DFT (PBEsol) predicts that monoclinic NbFeO$_2$S$_2$ (Pm) (under 8 GPa) has an atomic volume of 12.9 A^3/atom.
r²SCAN+D3(BJ) gives cubic silicon(IV) oxide (SiO$_2$) (Fd$\bar{3}$m) a calculated min. direct gap of 6.058 eV. Experimentally, SiO2 (P42/mnm) has an optical gap of 8.75 eV (single crystal, 290 K, optical absorption threshold).